Computed values

Crystal; Space group; System; Theory; Remark; Result; experiment
dhcp Al; P63/mmc, #194; -; PBE; -; "a-axis length 2.840 angstrom; unit-cell edge length c 9.471 angstrom; mass per unit volume 2.708 g/cc; mean nearest-neighbor separation 2.840 angstrom; shortest interatomic distance d_min 2.840 angstrom"; Al (cubic, Fm-3m): density = 2.7 g/cm³ (293 K)
Sc2Ge2Se5; P-3m1, #164; two-dimensional crystal, 1 layer; HSE06; -; theoretical E_g 1.42 eV; -
MoWSi4; Cmmm, #65; -; SevenNet-l3i5 (machine-learned potential); -; "modulus of rigidity (Hill average) 99.24 GPa; Young's modulus E in the Hill approximation 257.9 GPa"; -
Ta5ZrC6; P-3m1, #164; neutral interstitial carbon, 36-atom cell; PBE; -; density of states N(E) averaged over approximately E_F ± 0.4 eV 0.303 states/eV per atom; -
monoclinic Ag2CO3; -; (0 0 1) slab, 4.9 Å film; PET-OMat-S+D3(BJ) (machine-learned potential); -; specific surface energy 0.59 J/m²; -
ZnCdMg6O8; P4/mmm, #123; neutral magnesium monovacancy (site 3 of 3), 32-atom cell; PBE; doubtful: the moment doesn't fit the electron count, so bands are partly filled on this k-mesh; "theoretical max. energy gap near E_F 1.991 eV; theoretical electronic gap between occupied and empty levels 0.000 eV"; -
wurtzite InN; P63mc, #186; carbon dopant on a nitrogen site, 25% C; PBE; -; theoretical electronic gap between occupied and empty levels 0.000 eV; -
antiperovskite Ca3NSb; -; tin dopant on an antimony site, 1 in 7; PW91; doubtful: it includes the strain energy of another functional's geometry; substitution energy 1.56 eV; -
HfZrC; Pmn21; Mo substituting for Hf, 1 in 8; LDA; -; density of states N(E) averaged over approximately E_F ± 0.4 eV 0.609 states/eV per atom; -
SrHBr; P4/nmm, #129; tellurium dopant on a bromine site, 1 in 16; RPBE; -; "net spin magnetisation per cell 1 μB; max. atomic spin moment m_s 0.556 μB"; -
GeBi2Te4; R-3m, #166; two-dimensional crystal, 1 layer; rev-vdW-DF2; -; directionally averaged hole effective mass (harmonic mean) 0.608 mₑ; -
TiO2-II; Pbcn, #60; (0 0 1) slab, 9.8 Å film; revPBE; -; theoretical smallest direct gap 2.632 eV; bulk TiO2 (anatase, I41/amd): smallest direct gap = 3.98 eV (experiment quoted from earlier work)
BiSbI2Br4; -; two-dimensional crystal; HSE06; -; theoretical E_g 3.11 eV; -
Al8As7Sb; C2, #5; lead dopant on an aluminum site (site 2 of 4), 1 in 16; LAK; -; "net spin magnetisation per cell 1 μB; max. atomic spin moment m_s 0.126 μB"; -
Ta4NbC5; C2/m; (100) surface, 9.1 Å film; r²SCAN; -; vacuum work function 4.17 eV; -
Cu2SrO3; Pmmn, #59; (1 0 0) slab, 6.0 Å film; PBEsol; doubtful: it includes the strain energy of another functional's geometry; specific surface energy 1.12 J/m²; -